{"formula": "Sc3Ga2N5", "sg": "I4/mmm", "xc": "PBEsol", "volume [Å3/atom]": 11}
{"formula": "2H-tungsten telluride", "xc": "rev-vdW-DF2", "lowest zone-center optical phonon frequency (negative if imaginary) [cm⁻¹]": 22.82}
{"formula": "HgCd₂STe₂", "sg": "Imm2", "case": "-0.8% uniaxial strain parallel to [001]", "xc": "HSE06", "computed E_g (direct) [eV]": 0.683}
{"formula": "Ru₆La₂SiGe₃", "sg": "P-6m2", "case": "biaxially strained by -1.2% in the (0001) plane", "xc": "PBEsol", "a-axis lattice constant [Å]": 5.545, "lattice parameter c [Å]": 7.527, "mass density [g/cm³]": 9.364, "mean nearest-neighbour distance [Å]": 2.577, "shortest center-to-vertex distance in the La coordination polyhedron [Å]": 3.201, "longest La–neighbour distance in the first coordination sphere [Å]": 3.764}
{"formula": "GaSc2BBi4", "sg": "P3m1", "xc": "PET-OMat-S (machine-learned potential)", "remark": "without LO-TO splitting", "maximum zone-center phonon frequency (no LO-TO splitting) [cm⁻¹]": 439}
{"formula": "ordered Hf₀.₂₅Zr₀.₇₅O₂", "sg": "Pmm2", "xc": "PBEsol", "remark": "doubtful", "directional harmonic mean hole mass ⟨1/m_h*⟩⁻¹ [m_e]": 1.716}
{"formula": "copper indium oxide", "sg": "R3m", "xc": "SevenNet-l3i5 (machine-learned potential)", "lowest zone-center optical phonon frequency (negative if imaginary) [cm⁻¹]": 49.69}
{"formula": "Co₃Pt₂Fe₃", "sg": "P-4m2", "case": "biaxially strained by +0.5% in the (001) plane", "xc": "PBE", "volume [Å3/atom]": 13}
{"formula": "AlGa₂SbAs₂", "sg": "Cm", "case": "biaxially strained by +1% in the (001) plane", "xc": "r2SCAN", "longest Al–neighbour distance in the first coordination sphere [Å]": 2.668, "strain perpendicular to the (001) plane [%]": -0.716}
{"formula": "Ta2SbAsO10", "sg": "Pm", "case": "at 10 GPa", "xc": "LDA", "remark": "doubtful", "density of states within about 0.4 eV of the Fermi energy [states/eV per atom]": 0.077}
{"formula": "SnSiO4", "sg": "P21", "xc": "r²SCAN+D3(BJ)", "remark": "doubtful: it includes the strain energy of another functional's geometry", "formation energy per atom [eV atom⁻¹]": -2.3}
{"formula": "Hg₂SnCdTe₄", "sg": "Pmmm", "xc": "PET-MAD-S 1.6 (machine-learned potential)", "formation energy per atom [eV atom⁻¹]": -0.2}
{"formula": "Al₃PAs₂", "sg": "Cm", "xc": "GFN1-xTB (tight binding)", "bulk modulus B_0 [GPa]": 68}
{"formula": "Pb₇S₅Te₂", "sg": "C2/m", "case": "+1.5% uniaxial strain parallel to [010]", "xc": "PBEsol", "total energy per atom referenced to zero strain [meV/atom]": 1.133, "stress along the uniaxial loading direction (positive for tension) [GPa]": 0.870}
{"formula": "InAlAsBi", "sg": "Pmm2", "case": "biaxially strained by -2% in the (100) plane", "xc": "PBEsol+D3", "computed energy gap [eV]": 0.0}
{"formula": "SnTi₂ZrS₈", "case": "sheet, +2% equibiaxial in-plane strain", "xc": "PBEsol", "ionisation energy [eV]": 6.3}
{"formula": "BaAlGaO3F2", "sg": "P-62c", "xc": "PBEsol", "formation energy per atom [eV atom⁻¹]": -3.0}
{"formula": "Sn₂Si₃C₄Ge", "sg": "Cm", "xc": "PBEsol", "remark": "doubtful: it relaxed to a cell whose proportions differ from the given one's by over 8%", "computed energy gap [eV]": 0.0}
{"formula": "Sc₂ZnSiO₆", "sg": "I4/m", "case": "pressurized to 4 GPa", "xc": "LDA", "remark": "doubtful", "directional harmonic mean hole mass ⟨1/m_h*⟩⁻¹ [m_e]": 1.227}
{"formula": "hexagonal diamond (carbon)", "case": "(0001)-plane biaxial strain: +2%, cell clamped out of plane", "xc": "rSCAN", "computed E_g (direct) [eV]": 4.897, "expt.": "unstrained C (Fd-3m): smallest direct gap = 7.3 eV (ultraviolet reflectance with Kramers-Kronig analysis)"}
{"formula": "MoTiSe₄", "case": "sheet", "xc": "LDA", "workfunction [eV]": 5.8}
{"formula": "ordered Hf₀.₇₅Zr₀.₂₅O₂", "sg": "Pmm2", "case": "+3% uniaxial strain parallel to [010]", "xc": "PBE", "total energy per atom referenced to zero strain [meV/atom]": 6.278, "stress along the uniaxial loading direction (positive for tension) [GPa]": 6.011}
{"formula": "Ag₂W₃", "sg": "Fmmm", "case": "biaxially strained by -1.2% in the (100) plane", "xc": "PET-MAD-S 1.6 (machine-learned potential)", "total energy per atom referenced to zero strain [meV/atom]": 3.534, "average in-plane stress (σ_xx + σ_yy)/2 (tensile > 0) [GPa]": -2.884}
{"formula": "SnCdCs₂Cl₆", "sg": "P4/mmm", "case": "cell parameters taken from Cs₂PbSnCl₆", "xc": "HSE06@PBE", "computed energy gap [eV]": 1.3}